Simulation summary

Within PBE0, Lu2ScInN4 (space group I-4m2, No. 119) is found to have a computed direct gap Eg,dir of 2.479 eV. Within r2SCAN+rVV10, PbSbAsO6 (space group P-31c, No. 163) (+2.4% biaxial strain in the (0001) plane, other dimensions held) is found to have a computed direct gap Eg,dir of 2.518 eV. Within GLLB-SC, InScO3 (space group R3c) (at 10 GPa) is found to have a computed direct gap Eg,dir of 5.591 eV. monoclinic aluminum orthoniobate (+4.5% biaxial strain in the (100) plane) was studied in GGA-PBE, where its computed direct gap Eg,dir equals 3.572 eV. Within GW (G0W0 from PBE), rocksalt strontium monoxide (space group Fm-3m, No. 225) (at 2 GPa) is found to have a computed direct gap Eg,dir of 5.042 eV. Measurements on SrO (NaCl type, Fm-3m) at ambient pressure find a smallest direct gap of 5.79 eV (single crystal, 2 K, direct gap at X point). Au2WS4 (space group P-42m) (-3% uniaxial strain along [110]) was studied in PBE+D3(BJ), where its computed direct gap Eg,dir equals 0.907 eV. Within HSE06@PBE, CdZnTe2 (space group P3m1, No. 156) is found to have a computed direct gap Eg,dir of 1.547 eV. SnSiO4 (space group Pmmm, No. 47) was studied in GW (G0W0 from PBE), where its computed direct gap Eg,dir equals 3.818 eV. Within GGA-PBEsol, ScIn4GaN6 (space group C2/m, No. 12) (-0.8% biaxial strain in the (001) plane) is found to have a computed direct gap Eg,dir of 0.581 eV. Within PBE0@PBE, Pb2LaNbO6 (space group Pmm2, No. 25) (-1% uniaxial strain along [001]) is found to have a computed direct gap Eg,dir of 3.839 eV. 3R-copper indium oxide (-3% biaxial strain in the (0001) plane, other dimensions held) was studied in GLLB-SC, where its computed direct gap Eg,dir equals 2.217 eV. h-scandium(III) nitride (space group P63/mmc, No. 194) was studied in HSE, where its computed direct gap Eg,dir equals 2.250 eV. When ScN (rock-salt, Fm-3m) is measured, the smallest direct gap is 2.1 eV. Within HSE06@PBE, GaAl2B3N6 (space group Amm2, No. 38) (at 2 GPa) is found to have a computed direct gap Eg,dir of 3.478 eV. Within HSE06@PBE, Hg2Zn2S3Se (space group P3m1, No. 156) is found to have a computed direct gap Eg,dir of 1.166 eV. Sb2SSeTe (space group R3m, No. 160) (+1.5% biaxial strain in the (0001) plane, other dimensions held) was studied in GW (G0W0 from PBE), where its computed direct gap Eg,dir equals 0.666 eV. CdZnS2 (space group P-4m2, No. 115) (at 1.5 GPa) was studied in HSEsol, where its computed direct gap Eg,dir equals 2.531 eV. YAlO3 (space group R32) (at 8 GPa) was studied in r²SCAN, where its computed direct gap Eg,dir equals 4.999 eV. Within GW (G0W0 from LDA), greenockite (cadmium monosulfide) is found to have a computed direct gap Eg,dir of 2.031 eV. When CdS (P63mc) is measured, the band gap is 2.42 eV (hexagonal). In2GaYN4 (space group Pm, No. 6) (-2% uniaxial strain along [001]) was studied in r²SCAN, where its computed direct gap Eg,dir equals 1.139 eV. BaCaF4 (space group R-3m) (+1.5% biaxial strain in the (11-20) plane, other dimensions held) was studied in HSE06@PBE, where its computed direct gap Eg,dir equals 8.706 eV. HfZr3O8 (space group I-42m, No. 121) was studied in PBE0, where its computed direct gap Eg,dir equals 6.599 eV. MgCd2ZnTe4 (space group Cm, No. 8) (+1.5% shear strain between [100] and [010]) was studied in HSE06@PBE, where its computed direct gap Eg,dir equals 1.832 eV. Within HSE06@PBE, Ge2SSe (space group P21/m, No. 11) (-0.8% uniaxial strain along [100]) is found to have a computed direct gap Eg,dir of 1.550 eV. As measured, unstrained Ge2SSe (alloy, Pnma) has a smallest direct gap of 1.38 eV (polarised absorption and photoreflectance). YIn2Cu3O6 (space group C2/m, No. 12) was studied in HSE, where its computed direct gap Eg,dir equals 2.408 eV.